Calculated properties

According to HSE06+D3(BJ), C6H8N2O4 in P21/c, monoclinic has a volume of 10 Å³ per atom. When it is measured, the volume is 10.45 Å³/atom (180 K, diffraction).

According to PBEsol+DMFT, AuCo2InSn4 in P-3m1, trigonal has a maximum long-time d-shell magnetic moment in the paramagnetic phase of 0.207 μ_B, a largest instantaneous d-electron local moment of 1.367 μ_B and a mass enhancement m*/m of 1.296.

According to DFT (PBEsol), LaPt4Al2 in I4/mmm, tetragonal has an average DOS within approximately ±0.2 eV of the Fermi level of 0.396 states/eV per atom.

According to BEEF-vdW, ordered BaMnRhAs1.5P0.5 in C2, monoclinic (at 4.5 GPa) has an average DOS within approximately ±0.2 eV of the Fermi level of 0.550 states/eV per atom.

According to PET-MAD-S 1.6 (machine-learned potential), ordered Hf0.5Ti0.5As0.5Sb0.5 in P63mc, hexagonal has a lowest optical-branch frequency at the BZ center (negative for an imaginary mode) of 68.89 1/cm.

According to PET-OMAD-S (machine-learned potential), Na3AsS4 in I-42m, tetragonal (remark: doubtful: it relaxed to a cell whose proportions differ from the given one's by over 8%; without LO-TO splitting) has a highest optical phonon frequency at Γ of 402 1/cm.

At the mTASK level, K2SI3Br3 in Fmm2, orthorhombic shows a calculated direct band gap of 1.786 eV.

At the DFT-LDA level, Ag2PdAuSn2 in P4/nmm (remark: doubtful: it includes the strain energy of another functional's geometry) shows a formation energy from the elements of -0.2 eV per atom.

At the r2SCAN meta-GGA level, E-phase TiNiSi shows an a of 6.131 Å, a lattice parameter b of 3.643 Å, a unit-cell edge length c of 6.970 Å, a mass per unit volume of 5.745 g cm⁻³, an average distance from each atom to its closest neighbor of 2.385 Å and a shortest bond length from Si to its first coordination sphere of 2.291 Å. In experiments on it, a = 6.148, b = 3.67, c = 7.017 Å (diffraction, on the paper's own axes).

At the r2SCAN meta-GGA level, Zr2TiWSi4 in Pm, monoclinic (+0.75% biaxial strain in the (001) plane) shows a volume of 16 Å³ per atom.

According to CHGNet 0.3.0 (machine-learned potential), K4InBrCl4 in Cm, monoclinic (+2.4% biaxial strain in the (001) plane) has a volume of 35 Å³ per atom.

At the r2SCAN+rVV10 level, 2H-WSe2 (+3.38% shear strain between [1-100] and [11-20]) shows an average distance from each atom to its closest neighbor of 2.522 Å, a shortest bond length from W to its first coordination sphere of 2.522 Å and a maximum first-shell bond length around tungsten of 2.548 Å.

At the MACE-MPA-0 (machine-learned potential) level, KCrF2Cl2 in P4/mmm (remark: not the ground state; without LO-TO splitting) shows a highest optical phonon frequency at Γ of 439 1/cm.

At the PET-OMat-S (machine-learned potential) level, FeSi5 in I4/mcm, tetragonal shows a B0 of 124 GPa.

According to SevenNet-l3i5 (machine-learned potential), Sn2HgZn2Se5 in R3m, rhombohedral (remark: without LO-TO splitting) has a highest optical phonon frequency at Γ of 195 1/cm.

According to r2SCAN+rVV10, HfS2 in R-3m, rhombohedral (on the lattice of MoS2) has an average distance from each atom to its closest neighbor of 2.460 Å and an average distance from the Hf site to its 6 nearest neighbors of 2.460 Å.

At the r2SCAN meta-GGA level, ZrV2CrC4 in R3m (remark: doubtful) shows a volume of 10 Å³ per atom.

At the r2SCAN meta-GGA level, Sn5S2SeTe2 in R-3m (+1.6% biaxial strain in the (0001) plane) shows an εzz (z normal to the (0001) plane) of -1.608 %.

At the PET-MAD-S 1.6 (machine-learned potential) level, ordered Ga0.75Al0.25N in P3m1, trigonal (+0.8% uniaxial strain along [0001]) shows a volume of 11 Å³ per atom.

At the MACE-MPA-0 (machine-learned potential) level, Cd3Hg3Se5Te in P3m1 shows a formation energy from the elements of -0.4 eV per atom.

At the GAM level, Al2Ga5N4As3 in Imm2, orthorhombic (remark: doubtful: it includes the strain energy of another functional's geometry) shows a formation energy from the elements of 0.1 eV per atom.

According to HSE06+D3(BJ), C10F8 in P21/c, monoclinic (at 0.5 GPa) has a lowest optical-branch frequency at the BZ center (negative for an imaginary mode) of 24.86 1/cm.

At the SevenNet-l3i5 (machine-learned potential) level, MnCu3 in Pm-3m, cubic (remark: not the ground state) shows a lowest optical-branch frequency at the BZ center (negative for an imaginary mode) of 165.4 1/cm.

According to DFT (PBEsol), Na2NiCl5 in I4mm, tetragonal (remark: doubtful: it relaxed to a cell whose proportions differ from the given one's by over 8%) has a lowest optical-branch frequency at the BZ center (negative for an imaginary mode) of -49.19 1/cm.